CuPt-ordered In0.5Ga0.5As in R3m, +1.5% uniaxial strain along [0001]
functional: DFT (PBEsol)
lattice parameter a: 4.147 angstrom
c-axis lattice parameter: 20.75 angstrom
theoretical density: 5.391 g/cc
avg. NN distance rNN: 2.518 angstrom
distance from indium to the closest atom in its first coordination shell: 2.593 angstrom
distance from indium to the furthest atom in its first coordination sphere: 2.652 angstrom

Ni2Hf3Si3 in Cmcm
functional: SevenNet-0 (machine-learned potential)
volume per atom: 15.3 A^3/atom
expt.: volume 15.35 Å³/atom (diffraction)

GeSi3 in Pmn21
functional: Tersoff (force field)
lowest zone-center optical phonon frequency (negative if imaginary): 134.6 cm⁻¹

ScInO3 in R3m
functional: WC
remark: doubtful: it includes the strain energy of another functional's geometry
formation energy: -2.54 eV atom⁻¹

α-Zn3P2 in P42/nmc
functional: PET-OMat-S (machine-learned potential)
lowest zone-center optical phonon frequency (negative if imaginary): 17.11 cm⁻¹

ordered ZnS0.5Se0.5 in P-4m2, +0.8% biaxial strain in the (110) plane
functional: DFT (PBE)
volume per atom: 21.9 A^3/atom

WSSe in P-6m2, P-6m2 order with 7% unlike pairs
functional: PBE+D3(BJ)
formation energy: -0.74 eV atom⁻¹

GeBiTe2 in C2/m
functional: PET-OMAD-S (machine-learned potential)
remark: doubtful: it relaxed to a cell whose proportions differ from the given one's by over 8%
Hill shear modulus: 16.78 GPa
isotropic Young's modulus in the Voigt–Reuss–Hill (VRH) scheme: 45.52 GPa
largest normal-mode wavenumber at the simulation cell's Brillouin-zone center: 135.0 cm⁻¹
relative energy vs. R-3m ordering: 18.76 meV/atom
ν (Hill average): 0.357
longitudinal acoustic velocity (polycrystalline average): 3.139 km/s

AuLi2Sb in F-43m, +0.8% uniaxial strain along [111]
functional: DFT (r2SCAN)
calculated bandgap energy: 0.00 eV

MnFePtCo5 in Pmmm, +1% uniaxial strain along [010]
functional: SCAN
net magnetic moment μ: 2.01 μB per atom

AlCo2Ti in P4/mmm
functional: DFT (PBEsol)
DOS within ~0.2 eV of EF: 0.708 states/eV per atom
average electron speed at the Fermi level: 2.823 10⁵ m/s

Tl2SbBi in P4/mmm
functional: optB88-vdW
DOS within ~0.2 eV of EF: 0.497 states/eV per atom
average electron speed at the Fermi level: 6.391 10⁵ m/s

ordered Co2Hf0.5Zr0.5Si2 in Cmmm
functional: DFT (PBEsol)
volume per atom: 13.1 A^3/atom

Pt2CoSi6 in I4/mmm, +4.5% shear strain between [100] and [001]
functional: DFT (PBEsol)
DOS within ~0.2 eV of EF: 0.176 states/eV per atom
strain energy per atom: 5.276 meV/atom
shearing stress: 2.524 GPa

Pb6SSe2Te3 in C2
functional: HSE06@PBE
calculated bandgap energy: 0.91 eV

double perovskite IrZnGd2O6
functional: PBE+U
volume per atom: 12.2 A^3/atom

ordered EuGa0.5Al1.5 in R-3m
functional: DFT (PBE)
net magnetic moment μ: 2.32 μB per atom

Ca2LaCP in P4mm
functional: DFT (PBEsol)
formation energy: -0.43 eV atom⁻¹

rock-salt mercury(II) sulfide in Fm-3m
functional: DFT (PBE)
remark: without LO-TO splitting
ω_max(Γ): 118 cm⁻¹
expt.: HgS (P3121): highest zone-centre phonon 342 cm⁻¹ (Raman and infrared spectroscopy)

Al4TeSeS2 in Pm
functional: PET-OMat-S (machine-learned potential)
formation energy: -0.62 eV atom⁻¹

germanium(IV) oxide (GeO2) in R32
functional: DFT (PBE)
calculated bandgap energy: 3.16 eV
expt.: GeO2 (rutile, P42/mnm): band gap 4.68 eV

B1 magnesium monoxide
functional: DFT (PBEsol)
calculated Eg (direct): 4.697 eV
expt.: band gap 8.0 eV (NaCl type)

CdCuGe2O6 in R3
functional: DFT (PBE)
formation energy: -1.25 eV atom⁻¹

AlCuCo in P3m1
functional: DFT (PBEsol)
remark: doubtful
net magnetic moment μ: 0.28 μB per atom

rutile manganous fluoride
functional: PET-OMat-S (machine-learned potential)
volume per atom: 13.8 A^3/atom
expt.: volume 13.11 Å³/atom (diffraction)

VNiKF6 in Imma
functional: DFT (r2SCAN)
net magnetic moment μ: 0.00 μB per atom

NiCoGe2 in Pmn2_1
functional: DFT (r2SCAN)
DOS within ~0.2 eV of EF: 0.344 states/eV per atom

CuGaMn6N2 in Fm-3m
functional: PET-OMat-S (machine-learned potential)
volume per atom: 10.8 A^3/atom

PbHf2Si in Pmn2_1
functional: DFT (PBE)
formation energy: -0.18 eV atom⁻¹

MgLi in P-6m2, -1.5% biaxial strain in the (10-10) plane
functional: DFT (PBEsol)
DOS within ~0.2 eV of EF: 0.475 states/eV per atom
average electron speed at the Fermi level: 8.148 10⁵ m/s
strain energy per atom: 1.511 meV/atom
mean in-plane stress σ∥ (positive = tensile): -0.707 GPa

GaHF2 in P4/mmm
functional: PBE0
calculated bandgap energy: 3.41 eV

Bi2TlIn in P3m1, at 1.5 GPa
functional: DFT (PBEsol)
DOS within ~0.2 eV of EF: 0.108 states/eV per atom